Simulation summary

rVV10 gives Sb4SeTe5 (C2/m, no. 12) a ΔHf of -0.15 eV atom⁻¹. HLE17 gives YTiNO2 (I2_12_12_1, no. 24) an electron effective mass of 1.07 m_e. r²SCAN+D3(BJ)-ATM gives GaAl4N5 (Imm2, no. 44) a computed band gap Eg of 3.75 eV. GW (G0W0 from PBEsol) gives Si2N2O (Cmc2_1, no. 36) (biaxially strained by +1.6% in the (100) plane, cell otherwise fixed) a computed Eg^dir of 6.867 eV. HISS predicts that Au3Cu (Pm-3m) has a cell volume per atom of 16.2 A^3/atom. When Au3Cu (Pm-3m) is measured, the volume is 15.58 Å³/atom (diffraction). DSH predicts that Lu2CrO6 (I-42m, no. 121) (+4.5% shear deformation between [110] and [001]) has a computed Eg^dir of 5.092 eV. r²SCAN+rVV10 predicts that GeSbTe3 (R3m, no. 160) (-0.8% uniaxial deformation along [1-100]) has a cell volume per atom of 30.2 A^3/atom. PET-OMAD-S (machine-learned potential) predicts that rhombohedral Sb (R-3m, no. 166) ((10-10) in-plane biaxial strain of -3%) has a strain energy Es of 12.08 meV/atom and an avg. in-plane stress (+ = tension) of -2.245 GPa. PBEsol+SOC gives TaCoIrAl (Pmmm) a magnetic moment of 0.14 μB/atom. r²SCAN+D4 predicts that As2OS2 (P1, no. 1) (remark: doubtful: it includes the strain energy of another functional's geometry) has a ΔHf of -0.54 eV atom⁻¹. r²SCAN+D3(BJ) gives MgH4O2I2 (C2/m, no. 12) an ε(0) of 5.6. DFT-PBEsol gives TiGaB (P-6m2, no. 187) ((0001) in-plane biaxial strain of -0.5%) a cell volume per atom of 11.9 A^3/atom. r²SCAN+D3(BJ) predicts that GeH3Cl (Cmc2_1, no. 36) (at a pressure of 3 GPa) (remark: without LO-TO splitting) has an ω_max(Γ) of 2282 cm⁻¹. LAK predicts that Sb5AlN3P3 (P3m1, no. 156) (remark: doubtful: the gap is so narrow that the bands may be inverted) has a hole conductivity effective mass (directional harmonic mean) of 0.768 m_e. DFT-PBEsol gives Ag4Si (Im-3m, no. 229) an incompressibility of 88 GPa. DFT-PBEsol predicts that Cu2ZnSiS2Se2 (C2) has a lowest optical-branch frequency at the BZ center (negative for an imaginary mode) of 69.21 cm⁻¹. DFT-PBEsol predicts that LaAgSi (I41md) (+1.2% biaxial strain in the (001) plane) has a cell volume per atom of 23.3 A^3/atom. DFT (r2SCAN) gives Mg3NCl2I (Pm, no. 6) (remark: doubtful) a hole conductivity effective mass (directional harmonic mean) of 0.757 m_e. DFT (r2SCAN) gives V5Ge (Cmmm) (remark: without LO-TO splitting) an ω_max(Γ) of 330 cm⁻¹. DFT-PBEsol predicts that Nb3Mo3IrAl (R3, no. 146) (remark: doubtful) has a ρ(300 K) of 225.0 uOhm cm. DFT-PBEsol predicts that KRb2Ag3Sb2 (R-3m, no. 166) has a second-order elastic constant C33 of 38.33 GPa, a second-order elastic constant C44 of 8.84 GPa, a Γ-point frequency of the computational cell's topmost phonon branch of 202.5 cm⁻¹, an energy relative to the composition-weighted average of K3Ag3Sb2 and Rb3Ag3Sb2 in their R-3m forms of 17.25 meV/atom, a νH of 0.329 and a polycrystalline longitudinal sound velocity of 2.455 km/s. rVV10 predicts that LiO2Cl (Cmcm, no. 63) (at a pressure of 1 GPa) (remark: without LO-TO splitting) has an ω_max(Γ) of 774 cm⁻¹. DFT-PBEsol gives BaRaCaSO6 (F-43m, no. 216) an incompressibility of 129 GPa. DFT-PBEsol predicts that NbCuIn2 (P4/mmm, no. 123) has an incompressibility of 127 GPa. PBEsol on HSE06 bands + spin-orbit coupling predicts that In2TeSe (R3m, no. 160) has a one-third of the trace of the electron mobility tensor at 300 K of 1338 cm²/(V s), a μn (⊥ c, T = 300 K) of 1024 cm²/(V s), a μn (∥ c, T = 300 K) of 1964 cm²/(V s), a hole mobility μh at 300 K (averaged over directions) of 244.9 cm²/(V s), a μh,ab (300 K) of 90.31 cm²/(V s) and a hole mobility μh along [001] at 300 K of 554.0 cm²/(V s). DFT (r2SCAN) gives Zn3WN4 (I-42m, no. 121) a lowest optical-branch frequency at the BZ center (negative for an imaginary mode) of 146.2 cm⁻¹. DFT (r2SCAN) predicts that Ga7P5Sb2 (R3m, no. 160) has a lowest optical-branch frequency at the BZ center (negative for an imaginary mode) of 33.75 cm⁻¹, a directionally averaged lattice thermal conductivity κL at 300 K of 22.77 W/(m K), a lattice thermal conductivity perpendicular to the c axis at 300 K of 27.01 W/(m K), a c-axis component of the lattice thermal conductivity tensor at 300 K of 14.30 W/(m K) and an isotropic average of the lattice thermal conductivity tensor at 300 K in the absence of isotopic disorder of 23.54 W/(m K). HISS predicts that NaCu2 (Fd-3m, no. 227) has an average DOS within approximately ±0.2 eV of the Fermi level of 0.236 states/eV per atom, a Voigt–Reuss–Hill shear modulus of 29.07 GPa, a VRH Young's modulus of 73.74 GPa, a second-order elastic constant C11 of 87.00 GPa, a second-order elastic constant C12 of 36.06 GPa and a second-order elastic constant C44 of 31.75 GPa. DFT-PBEsol gives Ba2AgAs (R-3m) a hole conductivity effective mass (directional harmonic mean) of 1.394 m_e, a Voigt–Reuss–Hill shear modulus of 11.80 GPa, a VRH Young's modulus of 30.23 GPa, a second-order elastic constant C11 of 43.37 GPa and a second-order elastic constant C12 of 14.24 GPa. M08-HX gives otavite (CdCO3) (R-3c, no. 167) (at a pressure of 3 GPa) a computed Eg^dir of 8.952 eV. SCAN gives NiSi (Pmmn, no. 59) (+3.38% shear deformation between [001] and [010]) an average DOS within approximately ±0.2 eV of the Fermi level of 0.256 states/eV per atom, a mean Fermi velocity ⟨vF⟩ of 6.083 10⁵ m/s, a strain energy Es of 5.145 meV/atom and a shear stress component of 4.518 GPa. MACE-MPA-0 (machine-learned potential) predicts that TiSiC2 (P-4m2, no. 115) has a ΔHf of -0.12 eV atom⁻¹.